First-principles data

| Crystal | Symmetry | System | expt. | Functional | V/N [Å³/atom] |
|---|---|---|---|---|---|
| Pb3Sn3SeS5 | Cm | - | - | HSE06 | 27 |
| CrMoSi4C6 | P3m1 | - | - | TM | 11 |
| Au5Sn | R32 | at 10 GPa | Au5Sn (R32) at ambient pressure: volume = 17.88 Å³/atom (diffraction) | r2SCAN | 17 |
| KBiHf2O6 | P4mm | - | - | PBEsol | 14 |